Simulation summary

We ran PBE+D3(BJ) on a 2D form of NaGeI3 in No. 11 (2 ML) and found that its ionization potential is 5.94 eV.
When the (10-10) surface of PbSnS2 in R-3m (5.9 Å film) is calculated with DFT-LDA, the ionization potential is 4.73 eV.
When a (010)-oriented surface of Al6As3SbP2 in No. 8 (t_film = 12.1 Å) is calculated with GGA-PBEsol, the ionization potential is 5.13 eV.
When a (100)-oriented surface of α-RbC2N3 (t_film = 8.6 Å) is calculated with rSCAN, the ionization potential is 6.55 eV.
When a (010)-oriented surface of monoclinic ZrO2 in No. 14 (t_film = 7.8 Å) is calculated with GGA-PBEsol, the ionization potential is 3.67 eV.
In experiments on GaS (P63/mmc), the ionisation energy is 6.5 eV. We ran PBE+D4 on a 2D form of GaS in No. 166 (2 ML) and found that its ionization potential is 5.92 eV.
When a (11-20)-oriented surface of 2H-SiC (film thickness: 4.6 Å, termination: H) is calculated with DFT-LDA, the ionization potential is 5.62 eV.
We ran revPBE+D3(BJ) on a (11-20)-oriented surface of AlInO3 in No. 161 (t_film = 10.2 Å) and found that its ionization potential is 6.35 eV.
In experiments on CuSbSe2 (Pnma), the ionisation energy is 4.88 eV (hydrazine solution-processed film). When a (010)-oriented surface of chalcostibite-type CuSbSe2 (t_film = 10.1 Å) is calculated with HSE, the ionization potential is 5.61 eV.
Experiment gives the (110) surface of GaAs (F-43m) an ionisation energy of 5.56 eV ((110) face). We ran r²SCAN on a (110)-oriented surface of zinc-blende GaAs in No. 216 (t_film = 16.0 Å) and found that its ionization potential is 5.14 eV.
When ZnO (P63mc) is measured, the ionisation energy is 7.47 eV (valence band maximum relative to vacuum). When a (100)-oriented surface of ZnO in No. 136 (t_film = 11.0 Å) is calculated with MS2, the ionization potential is 5.69 eV.
When a sheet of W3MoS6Se2 in Cm (2 layers) is calculated with PBE+D3(BJ) (remark: doubtful), the ionization potential is 5.59 eV.
When a sheet of TiSnS4 in C2/m (2 layers) is calculated with r²SCAN+rVV10, the ionization potential is 6.66 eV.
When a (11-20)-oriented surface of Zn2Hg3SeTe4 in No. 160 (t_film = 6.6 Å) is calculated with r²SCAN+D4, the ionization potential is 5.29 eV.
Measurements on the (110) surface of GaP (F-43m) find an ionisation energy of 5.95 eV ((110) face). When a (110)-oriented surface of cubic GaP (t_film = 9.7 Å) is calculated with PBE0@PBE, the ionization potential is 6.11 eV.
We ran HSE on a (11-20)-oriented surface of ZnMg2O3 in No. 164 (t_film = 4.5 Å) and found that its ionization potential is 5.08 eV.